Simulation summary

Calculations on tetragonal sodium gallium telluride NaGaTe2 [I4/mcm] with LDA yield an energy of formation of -0.57 eV per atom.
Calculations on TaPtSe4 [P2/m] with PBE+D3(BJ) yield an energy of formation of -0.44 eV per atom.
With PBE, we obtain for Ni4GeSi3 [Pm] (remark: doubtful: it includes the strain energy of another functional's geometry) an energy of formation of -0.44 eV per atom.
With MACE-MPA-0 (machine-learned potential), we obtain for rhombohedral intermetallic CoNiCu2 [R-3m] an energy of formation of 0.07 eV per atom.
Calculations on HfTiSi2O8 [I-4m2] with LAK (remark: doubtful: it includes the strain energy of another functional's geometry) yield an energy of formation of -3.32 eV per atom.
With r2SCAN, we obtain for monoclinic Al2Ga2AsSb3 [Pm] an energy of formation of -0.30 eV per atom.
Calculations on tetragonal lead zirconium niobium oxide Pb2ZrNbO6 [P4/mmm] (P4/mmm before relaxation) with rSCAN (remark: doubtful: it includes the strain energy of another functional's geometry) yield an energy of formation of -2.42 eV per atom.
Calculations on tetragonal Zr2Cu with PBE yield an energy of formation of -0.15 eV per atom. As measured, it has a formation enthalpy of -33 kJ/mol, or -0.114 eV per atom (by calorimetry).
Calculations on Cs2MnHgF6 [I4/mmm] with PBE+U yield an energy of formation of -2.64 eV per atom.
With PBEsol, we obtain for rhombohedral gallium aluminum oxide Ga3AlO6 [R3] an energy of formation of -2.25 eV per atom.
Calculations on tetragonal lead hafnium titanium oxide Pb3Hf2TiO9 [P4/mmm] with SevenNet-l3i5 (machine-learned potential) yield an energy of formation of -2.45 eV per atom.
With PBE, we obtain for trigonal Hg2PCl [P3m1] (remark: doubtful: it includes the strain energy of another functional's geometry) an energy of formation of -0.17 eV per atom.
Calculations on cubic palladium selenide PdSe [Fm-3m] with PBEsol (remark: doubtful: it includes the strain energy of another functional's geometry) yield an energy of formation of -0.21 eV per atom.
Calculations on cubic PbCsBr3 [Pm-3m] with PBEsol yield an energy of formation of -1.40 eV per atom.
Calculations on cubic calcium copper osmium oxide CaCu3Os4O12 [Im-3] with SCAN (remark: doubtful: it includes the strain energy of another functional's geometry) yield an energy of formation of -1.13 eV per atom.
With PBEsol+D3(BJ), we obtain for AuAg7InSn [Pm] (remark: doubtful: it includes the strain energy of another functional's geometry) an energy of formation of 0.04 eV per atom.
With PBE, we obtain for monoclinic Cd8Se2Te3S3 [Pm] an energy of formation of -0.54 eV per atom.
With PBE, we obtain for trigonal lanthanum lutetium aluminum oxide La2LuAl3O9 [P-3m1] an energy of formation of -3.19 eV per atom.
Calculations on cubic lutetium indium sulfide Lu3InS4 [Pm-3m] with PBE yield an energy of formation of -1.43 eV per atom.
With PBE, we obtain for MoReTe4 [Cm] (remark: doubtful: it includes the strain energy of another functional's geometry) an energy of formation of 0.02 eV per atom.
Calculations on trigonal W4Se5Te3 [P3m1] with PBE+D3(BJ) yield an energy of formation of -0.35 eV per atom.
With LDA, we obtain for Li8PbO6 [R-3] (remark: doubtful: it includes the strain energy of another functional's geometry) an energy of formation of -1.96 eV per atom.
Calculations on trigonal Pb3O2S [P-3m1] with r2SCAN (remark: doubtful: it includes the strain energy of another functional's geometry) yield an energy of formation of -0.93 eV per atom.
Calculations on trigonal Sn3SSe4Te [P3m1] with r2SCAN (remark: doubtful: it includes the strain energy of another functional's geometry) yield an energy of formation of -0.35 eV per atom.
With MACE-MPA-0 (machine-learned potential), we obtain for monoclinic scandium indium nitride Sc3In2N5 [C2/m] an energy of formation of -1.05 eV per atom.
With r2SCAN, we obtain for cubic intermetallic Lu4NiCd [F-43m] (remark: doubtful: it includes the strain energy of another functional's geometry) an energy of formation of -0.34 eV per atom.
With r2SCAN, we obtain for monoclinic lithium thallium bismuth selenide LiTl2Bi3Se6 [C2/m] (remark: doubtful: it includes the strain energy of another functional's geometry) an energy of formation of -0.59 eV per atom.
With PBEsol, we obtain for trigonal Ni3Si5P [P3m1] an energy of formation of -0.39 eV per atom.
Calculations on monoclinic tantalum vanadium nitride TaV2N3 [Cm] with r2SCAN yield an energy of formation of -1.34 eV per atom.
With rSCAN, we obtain for hexagonal Nb2TaCN2 [P-6m2] (remark: doubtful: it includes the strain energy of another functional's geometry) an energy of formation of -1.03 eV per atom.
With RPBE, we obtain for hexagonal AlGaNSb [P-6m2] an energy of formation of 0.74 eV per atom.
With PBE, we obtain for orthorhombic intermetallic AuCuAl4 [Cccm] (remark: doubtful: it includes the strain energy of another functional's geometry) an energy of formation of -0.21 eV per atom.